Calculated properties

crystal & symmetry & case & observed & theory & remark & result \\
\hline
C54 TiSi₂ & - & biaxial ε∥ = +1.5%, (010) plane & unstrained TiSi2 (Fddd): volume = 14.14 Å³/atom (diffraction) & GGA-PBE & - & volume 14.6 Å³/atom \\
MoZrHf₂O₈ & Amm2 & - & - & PBEsol+U & - & theoretical band-gap energy 0.56 eV \\
AlIrRuTi & P4mm & biaxial ε∥ = +1.2%, (110) plane & - & GGA-PBE & - & volume 14.4 Å³/atom \\
NiCoSi & F4̄3m & in the unit cell of PtNiSi & - & r²SCAN & - & net spin moment 0.72 Bohr magnetons per atom \\
GeSi₂O₆ & C2 & biaxial ε∥ = +1%, (010) plane & - & GGA-PBE & - & strain perpendicular to the (010) plane -0.328 % \\
Hf₆BSn₂ & P6̄2m & - & - & PET-OMat-S (machine-learned potential) & - & bulk modulus B 117 GPa \\
CoNb & Pm3̄m & - & - & GGA-PBE & - & net spin moment 0.88 Bohr magnetons per atom \\
ZrSi₄CGe₄ & Imm2 & - & - & r²SCAN & - & E_form 0.11 eV/atom \\
Nb₂TaHf₃C₆ & P3̄m1 & biaxial ε∥ = +1.2%, (112̄0) plane & - & PET-MAD-S 1.6 (machine-learned potential) & - & volume 11.9 Å³/atom \\
3C-GaP & - & - & volume = 20.24 Å³/atom (diffraction) & MACE-MPA-0 (machine-learned potential) & - & volume 20.9 Å³/atom \\
IrTi₃Si₄ & Pm & biaxial ε∥ = +0.5%, (001) plane & - & GGA-PBE & - & near-Fermi-level density of states (DOS, window half-width ≈ 0.2 eV) 0.550 states/eV per atom; strain energy Es 0.510 meV per atom; direction-averaged in-plane stress σip (positive for tension) 1.135 GPa \\
PtW₃ & Pm3̄m & - & - & MACE-MPA-0 (machine-learned potential) & - & E_form -0.01 eV/atom \\
BAs & - & 2D sheet & - & GGA-PBE & without LO-TO splitting & highest Γ-point phonon frequency 815 cm⁻¹ \\
Ni2OSI2 & Pmm2 & +1.2% shear strain between [010] and [001] & - & rev-vdW-DF2 & - & near-Fermi-level density of states (DOS, window half-width ≈ 0.2 eV) 0.554 states/eV per atom; strain energy Es 0.026 meV per atom; shear stress component 0.041 GPa \\
ordered Mg₀.₇₅Hg₀.₂₅ & Pm3̄m & - & - & GGA-PBEsol & doubtful & mean Fermi speed 10.04 10⁵ m/s \\
Hg₃CdS₂Se₂ & P3m1 & - & - & PET-OMAD-S (machine-learned potential) & - & second-order elastic constant C44 11.81 GPa \\
ZnCdMg₂O₄ & Pm & biaxial ε∥ = +1.6%, (001) plane & - & HSE06@PBE & - & theoretical direct band gap 2.651 eV \\
SnAl₂Ga₂O₈ & C2/m & +2% equibiaxial strain in (100), other strain components zero & - & r²SCAN & - & mean nearest-neighbor separation 1.862 Å; shortest Ga–neighbor distance in the first coordination shell 1.950 Å; distance from gallium to the furthest atom in its first coordination sphere 2.108 Å \\
NiW₃ & Pm3̄m & - & - & MACE-MPA-0 (machine-learned potential) & without LO-TO splitting & highest Γ-point phonon frequency 155 cm⁻¹ \\
ordered WSi₀.₅Ge₁.₅ & Amm2 & - & - & GGA-PBE & - & near-Fermi-level density of states (DOS, window half-width ≈ 0.2 eV) 0.241 states/eV per atom \\
GeSb₂S₄ & R3m & - & - & r2SCAN+rVV10 & - & density ρ 4.535 g cm⁻³; mean nearest-neighbor separation 2.640 Å; a 3.835 Å; unit-cell parameter c 38.34 Å; mean first-shell distance ⟨R⟩ for the S site 2.784 Å \\
V₃NbO₈ & Cm & FM & - & r²SCAN & - & net spin moment 0.33 Bohr magnetons per atom \\
NbScN₂I₂ & P6̄m2 & uniaxial strain ε = -1.5% along [0001] & - & r²SCAN & - & near-Fermi-level density of states (DOS, window half-width ≈ 0.2 eV) 0.566 states/eV per atom \\
SnGeSSe₃ & P3m1 & biaxial ε∥ = -0.8%, (0001) plane & - & r2SCAN+D3(BJ) & - & strain perpendicular to the (0001) plane 0.657 % \\